Benchmark for CsNdCdTe3 (Cmcm)

Volume
- measured: 38.20 Å³/atom (293 K, diffraction)
- calculated, r2SCAN meta-GGA: 39.93 Å³/atom
- calculated, HSE06+D3: 36.16 Å³/atom
- calculated, r2SCAN+rVV10: 38.33 Å³/atom

Density
- measured: 5.596 g/cm³ (orthorhombic, X-ray density)
- calculated, r2SCAN+rVV10: 5.58 g/cm³
- calculated, HSE06+D3: 5.91 g/cm³
- calculated, r2SCAN meta-GGA: 5.35 g/cm³